DFT results

DFT-r2SCAN gives B₆N₅P (#25) an average volume per atom of 6.8 A^3/atom.
DFT-PBEsol predicts that Si₆TiVW (#42) has an average volume per atom of 13.3 A^3/atom.
r²SCAN+SOC gives InRu₂Y₃ (#123) an average volume per atom of 22.0 A^3/atom.
DFT-r2SCAN predicts that Hf5BN4 (I4/m) (at 6 GPa) has an average volume per atom of 11.8 A^3/atom.
vdW-DF3-opt1 gives Hf₂S₄Se₂Ti (#164) an average volume per atom of 21.7 A^3/atom.
DFT (LDA) gives MgScSi2 (P4/mmm) an average volume per atom of 16.2 A^3/atom.
DFT-HSE06 predicts that CoTi₂ (#139) (at 4 GPa) has an average volume per atom of 14.4 A^3/atom. In experiments on CoTi2 (Fd-3m) at ambient pressure, the volume is 12.70 Å³/atom (diffraction).
DFT-r2SCAN gives Sn3PbS2Se2 (C2/m) an average volume per atom of 26.4 A^3/atom.
PET-MAD-S 1.6 (machine-learned potential) gives AsB₄Sb₃ (#215) an average volume per atom of 16.9 A^3/atom.
DFT-HSE06 predicts that AsBi₃In₄ (#25) has an average volume per atom of 35.7 A^3/atom.
WC predicts that AsBrSr₂ (#166) (+1.2% biaxial strain in the (0001) plane) has an average volume per atom of 32.5 A^3/atom.
r²SCAN+D3(BJ) gives TaSe2 (R-3m) an average volume per atom of 22.4 A^3/atom. Experimentally, TaSe2 (P63/mmc) has a volume of 21.58 Å³/atom (diffraction).
GFN1-xTB (tight binding) predicts that GeSn (#186) has an average volume per atom of 28.3 A^3/atom.
DFT-r2SCAN gives B2 RuTi an average volume per atom of 14.5 A^3/atom. Experimentally, it has a volume of 14.47 Å³/atom (diffraction).
MS2 gives Ba₃Sr (#225) an average volume per atom of 61.5 A^3/atom.
OFR2 predicts that NaIn2GaBr4 (P2/m) has an average volume per atom of 30.6 A^3/atom.
PET-OMAD-S (machine-learned potential) predicts that Hg₄SSe₂Te (#25) has an average volume per atom of 29.2 A^3/atom.
SG4 predicts that Al₂CNTi₂ (#44) has an average volume per atom of 12.0 A^3/atom.
DFT-PBEsol predicts that CaClO₂Sb (#11) (-2% biaxial strain in the (001) plane) has an average volume per atom of 18.2 A^3/atom.
DFT-PBEsol gives A15 niobium stannide (#223) (+1% uniaxial strain along [111]) an average volume per atom of 18.2 A^3/atom. When unstrained Nb3Sn (Pm-3n) is measured, the volume is 18.64 Å³/atom (diffraction).
TM predicts that ScSnTe (P4/nmm) (+0.5% biaxial strain in the (001) plane) has an average volume per atom of 24.6 A^3/atom.
DFT-r2SCAN gives Rh₅V₃ (#38) an average volume per atom of 13.4 A^3/atom.
MACE-MPA-0 (machine-learned potential) gives NbPd₂Pt (#123) an average volume per atom of 15.8 A^3/atom.
DFT-HSE06 predicts that CaNPtSi (#129) has an average volume per atom of 15.9 A^3/atom.